| Crystal | Space group | Case | Theory | Result | experiment |
|---|---|---|---|---|---|
| Mn2AlO4 | Imma | +1% biaxial strain in the (001) plane | GGA-PBE | lattice constant a 6.132 Å; lattice constant b 6.132 Å; lattice constant c 7.988 Å; density 4.442 g/cm³; mean distance to the nearest neighbour 1.868 Å; shortest distance from Mn to its first shell of neighbours 1.989 Å | - |
| TiPb₃O₅ | I4/mcm | - | GGA-PBEsol | lattice constant a 6.911 Å; lattice constant c 11.53 Å; density 9.041 g/cm³; mean distance to the nearest neighbour 2.127 Å | - |
| SnGeS₂Se₂ | - | isolated sheet, uniaxially strained by +2% along a shortest lattice vector | r2SCAN meta-GGA | lattice constant a 3.707 Å; lattice constant b 6.263 Å; mean distance to the nearest neighbour 2.522 Å; height between the outermost atoms 3.144 Å; shortest distance from Ge to its first shell of neighbours 2.506 Å; longest distance from Ge to its first shell of neighbours 2.533 Å | - |
| tetragonal zircon BiVO4 | I41/amd | at 6 GPa | GGA-PBEsol | lattice constant a 7.170 Å; lattice constant c 6.363 Å; density 6.577 g/cm³; mean distance to the nearest neighbour 1.810 Å; shortest distance from O to its first shell of neighbours 1.707 Å; longest distance from O to its first shell of neighbours 1.707 Å | BiVO4 (dreyerite, I41/amd) at ambient pressure: density 6.25 g/cm³ (X-ray); BiVO4 (dreyerite, zircon type, I41/amd) at ambient pressure: a = 7.303 Å (single crystal, X-ray diffraction) |
| Janus SnSSe | P3m1 | +0.8% biaxial strain in the (0001) plane | PBE+D3(BJ) | lattice constant a 3.784 Å; lattice constant c 5.860 Å; density 5.250 g/cm³; mean distance to the nearest neighbour 2.652 Å; shortest distance from Se to its first shell of neighbours 2.708 Å; longest distance from Se to its first shell of neighbours 2.708 Å | - |
| delta-MoN | P63mc | -1.5% biaxial strain in the (0001) plane | GGA-PBE | lattice constant a 5.667 Å; lattice constant c 5.712 Å; density 9.195 g/cm³; mean distance to the nearest neighbour 2.142 Å; shortest distance from N to its first shell of neighbours 2.124 Å; longest distance from N to its first shell of neighbours 2.220 Å | unstrained MoN (P63mc): a = 5.737, c = 5.619 Å (diffraction); unstrained MoN (hexagonal): density 9.18 g/cm³ (theoretical density) |
| Sm-123 (Sm-123) | - | -2% equibiaxial strain in (001) | GGA-PBEsol | lattice constant a 3.727 Å; lattice constant b 3.798 Å; lattice constant c 11.74 Å; density 7.271 g/cm³; mean distance to the nearest neighbour 2.046 Å; shortest distance from Sm to its first shell of neighbours 2.380 Å | Ba2SmCu3O7 (Pmmm): a = 3.85, b = 3.906, c = 11.734 Å (diffraction, on the paper's own axes) |
| Co₂Rh | P3̄m1 | -1% equibiaxial strain in (0001) | GGA-PBEsol | lattice constant a 2.544 Å; lattice constant c 12.30 Å; density 10.64 g/cm³; mean distance to the nearest neighbour 2.459 Å; shortest distance from Co to its first shell of neighbours 2.416 Å; longest distance from Co to its first shell of neighbours 2.562 Å | - |
| Mg2GeSiO6 | R3 | -1.2% biaxial strain in the (0001) plane | GGA-PBEsol | lattice constant a 4.802 Å; lattice constant c 13.72 Å; density 4.460 g/cm³; mean distance to the nearest neighbour 1.842 Å; shortest distance from Si to its first shell of neighbours 1.766 Å; longest distance from Si to its first shell of neighbours 1.837 Å | - |
| alpha-Sn | Fd-3m | - | r2SCAN meta-GGA | lattice constant a 6.568 Å; density 5.566 g/cm³; mean distance to the nearest neighbour 2.844 Å; shortest distance from Sn to its first shell of neighbours 2.844 Å; longest distance from Sn to its first shell of neighbours 2.844 Å | a = 6.46 Å (diamond, gray tin), density 5.77 g/cm³ (α (gray tin, diamond cubic)) |
| SbNbO₄ | Pna2₁ | +1% equibiaxial strain in (001) | r2SCAN meta-GGA | lattice constant a 5.622 Å; lattice constant b 4.982 Å; lattice constant c 11.86 Å; density 5.571 g/cm³; mean distance to the nearest neighbour 1.924 Å; shortest distance from Sb to its first shell of neighbours 2.020 Å | SbNbO4 (Pna21): a = 5.557, b = 4.932, c = 11.795 Å (diffraction, on the paper's own axes); unstrained SbNbO4 (stibiocolumbite, Pna21): density 5.728 g/cm³ (calculated from X-ray cell) |
| ZrMoSe₄ | P6̄m2 | -2% equibiaxial strain in (0001) | rev-vdW-DF2 | lattice constant a 3.420 Å; lattice constant c 13.05 Å; density 6.320 g/cm³; mean distance to the nearest neighbour 2.609 Å; shortest distance from Se to its first shell of neighbours 2.565 Å; longest distance from Se to its first shell of neighbours 2.653 Å | - |
| IrTbSi₂ | Immm | under uniaxial strain of -1% in the [100] direction | GGA-PBE | lattice constant a 4.165 Å; lattice constant b 8.633 Å; lattice constant c 15.84 Å; density 9.498 g/cm³; mean distance to the nearest neighbour 2.546 Å; shortest distance from Si to its first shell of neighbours 2.372 Å | - |
| TiGd₂N₃ | Immm | +1% equibiaxial strain in (100) | GGA-PBEsol | lattice constant a 3.241 Å; lattice constant b 4.764 Å; lattice constant c 10.10 Å; density 8.615 g/cm³; mean distance to the nearest neighbour 2.257 Å; shortest distance from Ti to its first shell of neighbours 2.181 Å | - |
| Sn₄PbTe₅ | I4/mmm | - | GGA-PBEsol | lattice constant a 4.465 Å; lattice constant c 31.53 Å; density 6.972 g/cm³; mean distance to the nearest neighbour 3.133 Å | - |
| TaHfSSe₃ | - | isolated sheet | GGA-PBEsol | lattice constant a 3.528 Å; lattice constant b 6.132 Å; mean distance to the nearest neighbour 2.535 Å; height between the outermost atoms 3.264 Å; shortest distance from S to its first shell of neighbours 2.459 Å; longest distance from S to its first shell of neighbours 2.507 Å | - |